DFT results

Q: What does r²SCAN+rVV10 give for inverse Heusler CoFe$_{2}$Si?
A: The net magnetization is 1.30 μB per atom.
When it is measured, the saturation moment per atom is 1.3 μB (polycrystal, 1.8 K, SQUID magnetometry).

Task: estimate the DFT-HSE06 result for a neutral vacant titanium site in TaTi$_{3}$N (space group Pm$\bar{3}$m, No. 221) (40-atom supercell).
Answer: N(E) within ~0.4 eV of E$_{F}$ 0.538 states/eV per atom

Q: What does GW (G0W0@PBEsol) give for Cs substituting for Na (site 2 of 2) in Na2SrSnI6 (space group R3) (1 in 6)?
A: The calculated widest DOS gap near the Fermi level E$_{F}$ is 4.169 eV and the calculated energy gap between occupied and unoccupied states is 4.169 eV.

Q: What does DFT-r2SCAN give for Mn5Fe7Co2Ge2 (space group Pm)?
A: The N(E) within ~0.4 eV of E$_{F}$ is 0.692 states/eV per atom, the near-E$_{F}$ spin polarization is -9.78 %, the largest single-site spin moment (m$_{max}$) is 3.314 Bohr magnetons and the mixing energy relative to Fe$_{6}$CoGe and Mn$_{6}$CoGe in the R$\bar{3}$m structure is -1.598 meV atom⁻¹.

Task: estimate the DFT-PBEsol result for oxygen replacing nitrogen in PtCr$_{3}$N (space group R$\bar{3}$m, No. 166) (substitution level 1/7) (remark: doubtful).
Answer: substitution energy -0.80 eV

Task: estimate the AM05+U result for FeRaLiF$_{6}$ (space group P312, No. 149).
Answer: largest single-site spin moment (m$_{max}$) 4.491 Bohr magnetons

Q: What does r²SCAN+SOC give for Ga substituting for Al (site 2 of 4) in Hf3NbAl8 (space group Cm) (1 in 24)?
A: The N(E) within ~0.4 eV of E$_{F}$ is 0.382 states/eV per atom.

Task: estimate the DFT-r2SCAN result for silver replacing gold (next to 6 Al and 3 Sc) in AlAuSc (space group P$\bar{6}$2c, No. 190) (substitution level 1/12) (remark: doubtful: it relaxed to a cell whose proportions differ from the given one's by over 8%).
Answer: substitution energy 1.34 eV

Task: estimate the DFT-r2SCAN result for PtLaSi$_{2}$ (space group Cmcm, No. 63).
Answer: unit-cell parameter a 4.361 angstrom, cell length b 16.91 angstrom, lattice parameter c 4.270 angstrom, mass density 8.231 g/cm^3, average distance from each atom to its closest neighbor 2.638 angstrom and mean interatomic distance between silicon and its 3 nearest neighbouring atoms 2.453 angstrom

Q: What does HISS give for a (0001)-oriented surface of W$_{2}$Ta$_{5}$ (space group R$\bar{3}$m, No. 166) (d$_{slab}$ = 13.0 Å)?
A: The electron work function is 3.73 eV.

Task: estimate the r²SCAN+rVV10 result for a neutral argon interstitial defect in FeBa$_{3}$O$_{4}$ (space group R$\bar{3}$c, No. 167) (32-atom supercell).
Answer: M$_{tot}$ per cell 16 Bohr magnetons and largest single-site spin moment (m$_{max}$) 3.225 Bohr magnetons

Q: What does LAK give for Mn2FeGeN (space group I4/mcm) (remark: doubtful: a missing or small moment may come from starting with too little spin, or none)?
A: The N(E) within ~0.4 eV of E$_{F}$ is 0.680 states/eV per atom.

Task: estimate the SevenNet-0 (machine-learned potential) result for HfPb$_{4}$Ba$_{2}$O$_{8}$ (space group I4/mmm, No. 139).
Answer: Voigt–Reuss–Hill shear modulus 33.85 GPa, aggregate Young's modulus Y (VRH) 89.47 GPa, highest zone-center phonon frequency of the computed cell 544.5 cm^-1, Poisson's ratio from the Hill-averaged bulk and shear moduli 0.321, polycrystalline longitudinal sound velocity 4.018 km s⁻¹ and speed of sound (shear waves, polycrystal) 2.062 km s⁻¹

Q: What does DFT-r2SCAN give for a neutral nitrogen interstitial defect in CuRh$_{3}$Sc$_{4}$ (space group P4/mmm, No. 123) (32-atom supercell)?
A: The N(E) within ~0.4 eV of E$_{F}$ is 0.422 states/eV per atom.

Q: What does rVV10 give for iodine replacing selenium (site 8 of 8) in ordered In$_{0.625}$Ga$_{0.375}$Se (space group Pm, No. 6) (substitution level 1/16)?
A: The substitution energy is 0.70 eV.

Task: estimate the WC result for a (110)-oriented surface of lithium magnesium nitride (space group F$\bar{4}$3m, No. 216) (d$_{slab}$ = 3.5 Å).
Answer: ionization potential 3.10 eV

Task: estimate the HISS result for Au substituting for Ag in W4Ag (space group I4/m) (1 in 5).
Answer: N(E) within ~0.4 eV of E$_{F}$ 0.487 states/eV per atom

Q: What does MACE-MPA-0 (machine-learned potential) give for cadmium replacing zinc in Zn$_{4}$Ru (space group I4/m, No. 87) (substitution level 1/20)?
A: The substitution energy is 0.53 eV.

Q: What does DFT-PBEsol give for Nb$_{2}$TiC$_{2}$ (space group C2/c, No. 15) (remark: without LO-TO splitting)?
A: The ω$_{max}$(Γ) is 685 cm^-1.

Task: estimate the HSEsol result for an isolated sheet of CaS$_{2}$C$_{2}$O$_{6}$F$_{6}$ (space group R$\bar{3}$, No. 148) (1L nanosheet).
Answer: electron affinity χ 0.82 eV

Q: What does DFT-r2SCAN give for zinc replacing gold (4-fold site) in Au$_{3}$BaGe (space group C2/m, No. 12) (substitution level 1/18)?
A: The substitution energy is 0.35 eV.

Q: What does DFT-HSE06 give for a neutral vacant germanium site (next to 5 Ge, 1 Hf, 1 Ti and 3 W) in WTiHfGe$_{6}$ (space group P2, No. 3) (36 atoms per supercell, pure elements as reference) (remark: doubtful: it includes the strain energy of another functional's geometry)?
A: The defect formation enthalpy ΔH$_{f}$ is 1.57 eV.

Task: estimate the DFT-r2SCAN result for silicon replacing arsenic in tetragonal ADA (H$_{6}$AsNO$_{4}$) (substitution level 1/4).
Answer: unit-cell parameter a 7.669 angstrom, lattice parameter c 7.807 angstrom, ⟨d$_{NN}$⟩ (dopant site, 4-fold coordination) 1.632 angstrom and relative variation of the volume per atom 2.389 %

Q: What does DFT-HSE06 give for a (101)-oriented surface of SnAg$_{4}$ (space group I4/m, No. 87) (d$_{slab}$ = 7.1 Å)?
A: The calculated VBM–CBM gap is 0.00 eV.

Task: estimate the DFT-HSE06 result for Ca3Ir2Ge4 (space group C2/m).
Answer: calculated VBM–CBM gap 0.00 eV

Task: estimate the SevenNet-0 (machine-learned potential) result for a neutral vacant gallium site (13-fold site) in Ga$_{2}$Ir (space group P$\bar{6}$2m, No. 189) (Ga-rich case, periodic cell with 27 atoms).
Answer: defect formation enthalpy ΔH$_{f}$ 1.00 eV

Q: What does BEEF-vdW give for iodine replacing sulfur (site 2 of 2) in a sheet of MoW$_{3}$S$_{4}$Te$_{4}$ (substitution level 1/12)?
A: The calculated widest DOS gap near the Fermi level E$_{F}$ is 1.044 eV and the calculated energy gap between occupied and unoccupied states is 0.000 eV.

Task: estimate the DFT-r2SCAN result for a (100)-oriented surface of Nb$_{4}$TaSi$_{3}$ (space group I4/mcm, No. 140) (d$_{slab}$ = 10.0 Å).
Answer: electron work function 4.28 eV

Q: What does DFT-HSE06 give for BiHf$_{2}$Sc$_{2}$As (space group Imma, No. 74)?
A: The calculated VBM–CBM gap is 0.00 eV.

Q: What does DFT-r2SCAN give for Cs2AlHF4 (space group P4/mmm)?
A: The volume per atom is 20.6 A^3/atom.

Q: What does DFT-r2SCAN give for Sc$_{4}$CS$_{3}$ (space group Cmmm, No. 65)?
A: The formation energy from the elements is -1.88 eV atom⁻¹.

Q: What does DFT-r2SCAN give for Nb substituting for Pd in A15 V3Pd (space group Pm-3n) (1 in 8)?
A: The N(E) within ~0.4 eV of E$_{F}$ is 1.161 states/eV per atom.